Li4Ca3Ge2N6 (space group C2/m)
functional: r2SCAN
volume per atom: 11.7 Å³/atom

triclinic Sn7Nb12O44 (space group P-1, triclinic)
functional: PBE0
magnetic moment: 0.00 μ_B/atom

rhombohedral Gd4Si3O12 (space group R3, rhombohedral)
functional: a calculation of Ce³⁺'s light (r²SCAN+U ΔSCF and a learned potential's force constants)
bandwidth of each component of the Ce³⁺ emission doublet at room temperature: 253 meV

trigonal Ca3Al7Si5 (space group P31m, trigonal)
functional: r2SCAN
enthalpy of formation: -0.26 eV per atom